According to PET-OMat-S+D3(BJ) (machine-learned potential), triclinic C<sub>11</sub>H<sub>24</sub>Cl<sub>6</sub>Ga<sub>2</sub>Te<sub>2</sub> (No. 2) has a V/N of 12.9 Å^3/atom. At the HSE06 level, rhombohedral Ag<sub>8</sub>In<sub>3</sub>Sn (No. 160) shows a V/N of 20.5 Å^3/atom. According to PBEsol, monoclinic TlH<sub>3</sub>Cu<sub>2</sub>S<sub>2</sub>O<sub>10</sub> (No. 12) has a V/N of 11.0 Å^3/atom. According to OFR2, BaSi2 (P6/mmm) has a V/N of 24.5 Å^3/atom. As measured, it has a volume of 26.87 Å³/atom (diffraction).